First-principles data

formula	symmetry	functional	remark	E_f [eV per atom]	experiment
Pd-Sn compound PdSn₄	#68	r2SCAN+D3(BJ)+SOC	-	-0.17	formation enthalpy -135 kJ/mol
ZnCaGeSe₄	#82	r²SCAN	-	-0.96	-
Ta2VCN2	Ama2	SevenNet-l3i5 (machine-learned potential)	-	-0.72	-
potassium cadmium tin chloride K₂CdSnCl₆	#148	SCAN	doubtful: it includes the strain energy of another functional's geometry	-1.65	-
Sr-Rh-Ga compound Sr₂RhGa	#160	r²SCAN	-	-0.53	-
ZrPtCoZn	I-4m2	TPSS	doubtful: it includes the strain energy of another functional's geometry	-0.56	-
ordered SrSe₀.₅Te₀.₅	#123	vdW-DF2	-	-2.00	-
Zn₂Cd₃STe₄	#8	PBEsol+D3(BJ)	doubtful: it includes the strain energy of another functional's geometry	-0.34	-
AgSc4Zr	P4/mmm	r²SCAN	-	-0.06	-
MnScLiNaSe₄	#10	r²SCAN	-	-1.40	-
KRb₅O₂Te	#123	WC	doubtful: it includes the strain energy of another functional's geometry	-0.97	-
Ta4Rh3	P6/mmm	r²SCAN	-	-0.41	-
Mn2RuSi	F-43m	r²SCAN	doubtful: the run may have ended in a false, metastable or unconverged electronic or spin state	-0.30	-
Ta-V-Re compound Ta₂V₃Re	#166	PBEsol	-	-0.28	-
InTlCuAgTe₄	#82	SCAN	doubtful: it includes the strain energy of another functional's geometry	-0.21	-
La4Ni4As2SbP	Imm2	MACE-MPA-0 (machine-learned potential)	-	-1.06	-